compound & symmetry & case & functional & remark & result & observed \\
\hline
orthorhombic TiCo$_6$Al$_5$ & Cmmm, no. 65 & - & r²SCAN & - & N(E) within ~0.4 eV of E$_F$ 0.591 states/eV per atom & - \\
monoclinic Ca$_5$In$_2$ & C2/c, no. 15 & - & LDA & - & N(E) within ~0.4 eV of E$_F$ 0.718 states/eV per atom & - \\
tetragonal CaPt$_7$Sb$_2$P$_2$ & I4/mmm, no. 139 & point defect $\mathrm{V_{P}}$ (q = 0), 24-atom supercell, elemental reference states & r2SCAN+SOC & doubtful: it includes the strain energy of another functional's geometry & E$_{form}$ 3.12 eV & - \\
Cs2PdTe2 & Immm & (100) surface, 4.1 Å film & HISS & doubtful: it includes the strain energy of another functional's geometry & surface energy γ 0.39 J/m² & - \\
tetragonal Ca$_4$AlSn$_3$ & I4/mcm, no. 140 & - & r²SCAN & - & unit-cell parameter a 12.17 Å; c 5.980 Å; mass density 4.075 g/cm^3; average nearest-neighbour interatomic distance 3.070 Å; shortest interatomic contact 2.930 Å & - \\
orthorhombic SiGe (010) & Pnnm, no. 58 & 11.8 Å slab, dangling bonds saturated with H & r²SCAN & - & E$_{vac}$ − E$_{CBM}$ 3.37 eV & - \\
trigonal Ta$_2$NbWC$_2$ & P3m1, no. 156 & - & GGA-PBEsol & without LO-TO splitting & highest optical phonon frequency at Γ 672 cm^-1 & - \\
monoclinic GeSeTe & C2/m, no. 12 & two-dimensional structure, 2-layer stack & PBEsol+D3(BJ) & - & E$_{vac}$ − E$_F$ 4.66 eV & - \\
LaIrAl$_3$ & - & (100) thin film, thickness t ≈ 9 Å & HSE & - & E$_{vac}$ − E$_F$ 3.85 eV & - \\
LaPd4Ge2 & P42/mnm & (001) surface, 5.9 Å film & WC & doubtful: it includes the strain energy of another functional's geometry & surface energy γ 1.56 J/m² & - \\
orthorhombic Sc$_8$As$_2$SeS$_5$ & Immm, no. 71 & - & PET-OMAD-S (machine-learned potential) & - & E$_{form}$ -1.85 eV/atom & - \\
tetragonal Ca$_2$Ir$_4$NiP$_3$ & P$\bar{4}$m2, no. 115 & point defect $\mathrm{Cu_{Ir}}$ (site 3 of 3), 1 out of 12 & LDA & - & N(E) within ~0.4 eV of E$_F$ 0.524 states/eV per atom & - \\
Zr2Br3ClI4 & P1 & - & r2SCAN0 & - & computed electronic band gap 4.14 eV & - \\
triclinic MgZn$_4$CdHg$_4$Se$_4$Te$_6$ & P1, no. 1 & - & SOGGA11-X & - & computed electronic band gap 2.54 eV & - \\
triclinic Ag$_2$HgSe$_2$ & P$\bar{1}$, no. 2 & point defect $\mathrm{Au_{Ag}}$, 1 out of 14 & rev-vdW-DF2 & doubtful: it includes the strain energy of another functional's geometry & substitution energy E$_{sub}$ 0.06 eV & - \\
La$_3$Ta$_2$N$_6$ & - & (101) thin film, around 12 angstroms thick, outermost tantalum swapped out for vanadium & HSE & - & computed electronic band gap 0.00 eV & - \\
orthorhombic LaGaOS$_2$ & Pbcm, no. 57 & point defect $\mathrm{P_{O}}$, 1 out of 8 & r²SCAN & - & unit-cell parameter a 5.757 Å; unit cell dimension b 11.57 Å; c 5.780 Å; average bond length at the dopant site (2 nearest neighbors) 2.255 Å; lattice volume change on a per-atom basis 3.606 % & - \\
monoclinic PdNb$_2$S$_6$ & C2/m, no. 12 & point defect $\mathrm{V_{S}}$ (q = 0) (site 1 of 3), cell size N$_{atoms}$ = 27 & HSE & - & N(E) within ~0.4 eV of E$_F$ 0.232 states/eV per atom & - \\
orthorhombic Fe$_4$PtNi (110) & Pmmm, no. 47 & thickness t = 4.2 Å & HSE12s & doubtful: it includes the strain energy of another functional's geometry & surface energy γ 1.47 J/m² & - \\
tetragonal In$_2$Ga$_3$N$_5$ & I$\bar{4}$m2, no. 119 & point defect $\mathrm{Cu_{i}}$ (q = 0), cell size N$_{atoms}$ = 50 & r²SCAN & - & computed widest DOS gap near the Fermi level E$_F$ 0.460 eV; computed occupied-unoccupied gap 0.000 eV & In2Ga3N5 (alloy, P63mc): band gap = 2.05 eV (film, optical transmission) \\
cubic V$_6$IrAu & Pm$\bar{3}$, no. 200 & point defect $\mathrm{v_{Au}}$ (q = 0), cell size N$_{atoms}$ = 32 & OFR2 & - & N(E) within ~0.4 eV of E$_F$ 1.125 states/eV per atom & - \\
rhombohedral Fe$_3$Ga$_2$ (10$\bar{1}$1) & R$\bar{3}$m, no. 166 & thickness t = 4.2 Å & GGA-PBEsol & - & N(E) within ~0.2 eV of E$_F$ 1.098 states/eV per atom; largest atomic spin magnetic moment 2.349 μ_B & - \\
monoclinic Sc$_2$AgGa$_2$ & C2/m, no. 12 & - & GGA-PBEsol & - & Debye temperature from elastic constants 328.3 K & - \\
trigonal InBP$_2$ & P3m1, no. 156 & - & PET-OMat-S (machine-learned potential) & - & compression modulus 84 GPa & - \\